compound & space group & case & functional & remark & result & experimental value \\
\hline
LaRh2P2 & I4/mmm & (100) surface, 8.3 Å film & BEEF-vdW & - & density of states within about 0.2 eV of the Fermi level 0.612 states/eV per atom & - \\
CaBiO2Cl & P21/m & (010) surface, 6.1 Å film & DFT-HSE06 & - & mean distance to the nearest neighbour 2.241 Å; distance between the film's outermost nuclei 4.129 Å; shortest distance between two atoms 2.035 Å & - \\
CrMo2CN2 & P-6m2 & (11-20) slab, slab thickness = 4.2 Å & DFT-PBEsol & - & density of states within about 0.2 eV of the Fermi level 0.690 states/eV per atom & - \\
intermetallic Nb2Pd & Fmmm & (100) slab, slab thickness = 9.0 Å & HISS+SOC & - & calculated band gap 0.0 eV & - \\
intermetallic Pd7Al3 & P-1 & substitutional Hg on the Al site (10-fold site), 1 out of 9 & DFT-r2SCAN & - & density of states within about 0.4 eV of the Fermi level 0.302 states/eV per atom & - \\
ordered In0.25Ga0.75Se & P2/m & 2D sheet, 1 monolayer & DFT (LDA) & doubtful & ionization potential 6.1 eV & - \\
Cr3Si (chromium silicide) & Pm-3n & substitutional Cd on the Cr site, 1 out of 24 & rMS-RPBEl & doubtful: it includes the strain energy of another functional's geometry & substitution energy 4.0 eV & - \\
CuAl2AsSe2 & F222 & - & DFT-HSE06 & - & electron effective mass 0.21 m_e & - \\
MgSc2Sn & P4/mmm & neutral Mg vacancy, 32-atom cell, from the pure elements & DFT-HSE06 & doubtful: it includes the strain energy of another functional's geometry & formation energy 1.0 eV & - \\
intermetallic HfPd2Cu & Pmmn & - & DFT-HSE06 & - & calculated band gap 0.0 eV & - \\
RhPt4 & R-3m & Ir substituting for Pt (next to 12 Pt), 1 in 28 & DFT-HSE06 & doubtful: it includes the strain energy of another functional's geometry & substitution energy 0.3 eV & - \\
U2SbN2 & P-3m1 & - & DFT-r2SCAN & - & volume 19 Å³/atom & U2SbN2 (I4/mmm): volume 18.70 Å³/atom (diffraction) \\